Simulation summary

TlAu2PO4 (space group I-42m), on the lattice of KAu2PO4 | r²SCAN | onset of strong absorption (10 per μm) 2.208 eV | reflectance at 589 nm 25.27 % | refractive index at 589 nm 2.995 | extinction coefficient at 589 nm 0.266 | refractive index at 193 nm 2.227 | extinction coefficient at 193 nm 1.124
monoclinic C5H4N2O2 (space group #11), pressurized to 1 GPa | rVV10 | volume 9 Å³ per atom; vs experimental value: C5H4N2O2 (P21/m) at ambient pressure: volume 10.17 Å³/atom (293 K, diffraction)
tetragonal MgMn4S4Te (space group #119) | PBEsol+SOC | density of states within about 0.2 eV of the Fermi level 0.288 states/eV per atom | largest spin moment on one atom 4.314 μB | largest orbital moment on one atom, in size 0.019 μB
Sc2AsSb (space group R-3m) | r²SCAN | volume 23 Å³ per atom
HgCdSTe (space group R3m), +2% biaxial strain in the (0001) plane, other dimensions held | r²SCAN (remark: without LO-TO splitting) | highest zone-center phonon 246 cm⁻¹
cubic In3GaO (space group #221) | LDA | calculated band gap 0.0 eV
orthorhombic Mg2PbSnSe4 (space group #25) | HSE06 (remark: doubtful: it includes the strain energy of another functional's geometry) | formation energy -0.9 eV per atom
orthorhombic CdHgSSe (space group #46), biaxially strained by +3% in the (001) plane | r²SCAN | volume 28 Å³ per atom
B2 IrAl (space group Pm-3m) | MACE-MPA-0 (machine-learned potential) | volume 14 Å³ per atom
orthorhombic Sr2Pd2Al (space group #43) | PBEsol | formation energy -0.6 eV per atom
trigonal ordered In0.625Ga0.375S (space group #156) | PBEsol | electron effective mass 0.16 electron masses
tetragonal ZrSnSi2O8 (space group #82), biaxially strained by +1.5% in the (001) plane | PBEsol (remark: doubtful) | hole mass (harmonic mean over directions) 1.514 m_e